Simulation summary

monoclinic potassium manganese oxide K2Mn2O3 in P2_1/c, under biaxial strain of -2.25% in the (100) plane by DFT (LDA) => magnetic moment 1.43 Bohr magnetons per atom
orthorhombic intermetallic Ag4Bi in Ccce, under 1 GPa by DFT-PBE => D(E) averaged from about 0.2 eV below to about 0.2 eV above EF 0.322 states/eV per atom
tetragonal cerium palladium phosphide CePd2P2 in I4/mmm by PET-OMat-S (machine-learned potential) => cell volume per atom 17.1 Å3/atom
HfPtSi in F-43m, +3% uniaxial strain along [001] by DFT-PBE => cell volume per atom 19.1 Å3/atom; vs observed: unstrained HfPtSi (Pnma): volume 15.91 Å³/atom (diffraction)
orthorhombic zirconium chromium nitride ZrCr3N4 in Cmmm, under 3 GPa by DFT-r2SCAN => D(E) averaged from about 0.2 eV below to about 0.2 eV above EF 0.187 states/eV per atom, spin polarization near the Fermi level -9.96 %, largest local magnetic moment (spin contribution) 2.831 μ_B
trigonal tin molybdenum sulfide SnMoS4 in P3m1, under 2 GPa by AM05 => D(E) averaged from about 0.2 eV below to about 0.2 eV above EF 0.211 states/eV per atom
rhombohedral scandium indium nitride Sc3In2N5 in R-3m by PET-OMat-S+D3(BJ) (machine-learned potential) => cell volume per atom 11.8 Å3/atom
Ta2Nb4C3 in P-3m1, +1.5% uniaxial strain along [1-100] by SevenNet-l3i5 (machine-learned potential) => cell volume per atom 14.4 Å3/atom
hexagonal lutetium indium bismuth arsenide LuIn2Bi2As in P-6m2 by PBE+D3(BJ) => formation energy -0.14 eV atom⁻¹
tetragonal barium manganese arsenide BaMn2As2 in I4/mmm by DFT (LDA) (remark: doubtful) => D(E) averaged from about 0.2 eV below to about 0.2 eV above EF 0.380 states/eV per atom
K2HgZnAs2 in P-6m2 by DFT-PBEsol => bulk modulus B0 32 GPa
orthorhombic intermetallic Co3Fe2Ni in Pmm2 by DFT-r2SCAN => magnetic moment 1.92 Bohr magnetons per atom
cubic intermetallic FeMo in Pm-3m by revPBE => magnetic moment 1.02 Bohr magnetons per atom
monoclinic HfO8SiZr2 in C2/m by DFT-r2SCAN => average nearest-neighbor distance at the 6-coordinate Zr site 2.091 Å
tetragonal tantalum oxide Ta2O5 in I4/mmm by DFT-r2SCAN => cell volume per atom 18.8 Å3/atom; vs observed: Ta2O5 (Pmmm): volume 12.73 Å³/atom (diffraction)
AlSb, sheet by DFT-r2SCAN => lowest zone-center optical phonon frequency (negative if imaginary) 58.28 cm-1
1T-SSeSn, under biaxial strain of +1% in the (0001) plane by DFT-HSE06 => calculated minimum vertical band gap 1.577 eV
iron selenide FeSe, 2D sheet, uniaxial strain of -2% parallel to the shortest primitive vector by DFT (LDA) (remark: doubtful) => D(E) averaged from about 0.2 eV below to about 0.2 eV above EF 0.674 states/eV per atom, total energy per atom referenced to zero strain 2.179 meV/atom, in-plane uniaxial stress (+ tensile, − compressive) -1.143 N/m
orthorhombic cadmium vanadium oxide Cd4V2O7 in Cmce by DFT-r2SCAN => largest local magnetic moment (spin contribution) 1.760 μ_B
L12 Ag3Mg, under biaxial strain of +1% in the (001) plane by optB88-vdW => lowest zone-center optical phonon frequency (negative if imaginary) 97.45 cm-1
Ag2H2PCl in Pm, -0.5% biaxial strain in the (100) plane by PBE+D3(BJ) => cell volume per atom 17.3 Å3/atom
Sc2Ga2AlN5 in R3m by DFT-PBEsol => formation energy -1.14 eV atom⁻¹
hexagonal indium gallium sulfide InGaS2 in P-6m2 by optB88-vdW => cell volume per atom 24.7 Å3/atom
orthorhombic chromium molybdenum nitride CrMoN2 in Pmm2, under biaxial strain of -1% in the (001) plane by DFT-r2SCAN => D(E) averaged from about 0.2 eV below to about 0.2 eV above EF 0.590 states/eV per atom, mean carrier speed at the Fermi energy 3.662 10⁵ m/s
zincblende AsGa in F-43m, under biaxial strain of +2% in the (001) plane by bond-order (force field) (remark: without LO-TO splitting) => ω_max(Γ) 299 cm-1; vs observed: unstrained AsGa (F-43m): highest zone-centre phonon 267.5 cm⁻¹ (zone-centre TO phonon)
orthorhombic calcium palladium germanide Ca2Pd2Ge in Fdd2, under biaxial strain of +1% in the (100) plane by DFT-PBEsol => calculated energy band gap 0.00 eV
rhombohedral Hg6SSeTe6Zn2 in R3m by PET-OMat-S (machine-learned potential) => Voigt–Reuss–Hill shear modulus 14.05 GPa, Young's modulus E in the Hill approximation 37.43 GPa, elastic stiffness c11 61.03 GPa, elastic stiffness c12 28.49 GPa, elastic stiffness c13 22.26 GPa, elastic stiffness c33 66.38 GPa
orthorhombic tin lead germanide SnPbGe2 in Pmn2_1, under biaxial strain of -1% in the (001) plane by DFT-PBE => cell volume per atom 31.6 Å3/atom
orthorhombic calcium lead titanium oxide CaPbTi2O6 in Pmm2 by GW (G₀W₀@PBE) => calculated minimum vertical band gap 4.620 eV
rhombohedral GeMg2O6Sn in R3 by SevenNet-0+D3(BJ) (machine-learned potential) => cell volume per atom 10.7 Å3/atom
tetragonal MoSe6Te in P4/mmm, under 5 GPa by DFT-PBEsol => cell volume per atom 31.0 Å3/atom
rhombohedral S3Sb2 in R-3m by vdW-DF-cx => Voigt–Reuss–Hill shear modulus 27.21 GPa, Young's modulus E in the Hill approximation 66.52 GPa, elastic stiffness c11 101.5 GPa, elastic stiffness c12 27.28 GPa, elastic stiffness c13 23.18 GPa, elastic stiffness c33 42.35 GPa